Simulation summary

Q: What does DFT-PBEsol give for HfTiNb2O8 [I-42m]?
A: The formation energy is -2.89 eV/atom.

Task: estimate the PBE+U result for SrMn4O6 [P-4m2].
Answer: formation energy -1.97 eV/atom

Q: What does DFT-PBEsol give for In2AlAs3 [Cm] (Cm order) (remark: doubtful: it includes the strain energy of another functional's geometry)?
A: The formation energy is -0.26 eV/atom.

Task: estimate the PBE+D3(BJ) result for Al2Sn [I4/mmm].
Answer: formation energy 0.13 eV/atom

Q: What does optB88-vdW give for TiWC [P3m1]?
A: The formation energy is -0.51 eV/atom.

Task: estimate the vdW-DF-cx result for Bi2S [P-3m1].
Answer: formation energy -0.25 eV/atom

Q: What does optB88-vdW give for Ge2SbAsTe5 [P3m1]?
A: The formation energy is -0.09 eV/atom.

Q: What does PBEsol+D3(BJ) give for mercurous nitrate [R3m] (remark: doubtful: it includes the strain energy of another functional's geometry)?
A: The formation energy is -0.27 eV/atom.

Q: What does SevenNet-0 (machine-learned potential) give for Pb2OTe [R-3m]?
A: The formation energy is -0.57 eV/atom.

Q: What does SevenNet-l3i5 (machine-learned potential) give for MoReTe4 [P-6m2] (remark: doubtful: it includes the strain energy of another functional's geometry)?
A: The formation energy is -0.08 eV/atom.

Q: What does SevenNet-0 (machine-learned potential) give for MoTiSe3Te [P21/m] (remark: doubtful: it includes the strain energy of another functional's geometry)?
A: The formation energy is -0.83 eV/atom.

As measured, NaCl (Fm-3m) has a formation enthalpy of -411.2 kJ/mol (298 K, Kubaschewski thermochemical tables).
Q: What does PET-MAD-S 1.6 (machine-learned potential) give for rock-salt sodium chloride [Fm-3m]?
A: The formation energy is -2.11 eV/atom.

Q: What does DFT (LDA) give for cubic V4GaS8 (remark: doubtful: it includes the strain energy of another functional's geometry)?
A: The formation energy is -1.07 eV/atom.

Task: estimate the MACE-MPA-0 (machine-learned potential) result for ordered Hf0.2Zr0.8N [C2/m].
Answer: formation energy -1.76 eV/atom

Q: What does PBE+D3(BJ) give for ordered GaTe0.5Se0.5 [P63mc]?
A: The formation energy is -0.40 eV/atom.

Task: estimate the DFT-PBE result for SrCaO2 [P4/mmm].
Answer: formation energy -2.80 eV/atom

Task: estimate the DFT-r2SCAN result for TlAlPAs [Pmm2].
Answer: formation energy -0.26 eV/atom

Q: What does PET-OMat-S (machine-learned potential) give for Pt4AgZnIn2 [P4/mmm]?
A: The formation energy is -0.40 eV/atom.

Q: What does DFT-PBE give for ordered InSe0.25S0.75 [Pm] (remark: doubtful: it relaxed to a cell whose proportions differ from the given one's by over 8%)?
A: The formation energy is -0.51 eV/atom.

Task: estimate the DFT-PBE result for In2Ga3AlP6 [Cm].
Answer: formation energy -0.39 eV/atom

Task: estimate the SevenNet-l3i5 (machine-learned potential) result for BePbF4 [Pnma] (remark: doubtful: it includes the strain energy of another functional's geometry).
Answer: formation energy -2.85 eV/atom

Task: estimate the DFT-PBEsol result for zirconium diselenide [P42/nmc].
Answer: formation energy -1.10 eV/atom

Q: What does DFT-PBE give for WV3N4 [P-3m1] (remark: doubtful: it includes the strain energy of another functional's geometry)?
A: The formation energy is -0.91 eV/atom.

Q: What does WC give for ordered LiTa0.5Nb0.5O3 [R-3] (remark: doubtful: it includes the strain energy of another functional's geometry)?
A: The formation energy is -2.68 eV/atom.